DFT results

vdW-DF-cx predicts that monoclinic tungsten(IV) oxide has a mean atomic volume of 11.1 Å^3/atom. Experimentally, it has a volume of 11.09 Å³/atom (diffraction). RPA gives B3 aluminum monophosphide (with r2SCAN cell and atomic positions) a K_0 of 91 GPa. Experimentally, it has a bulk modulus of 95 GPa.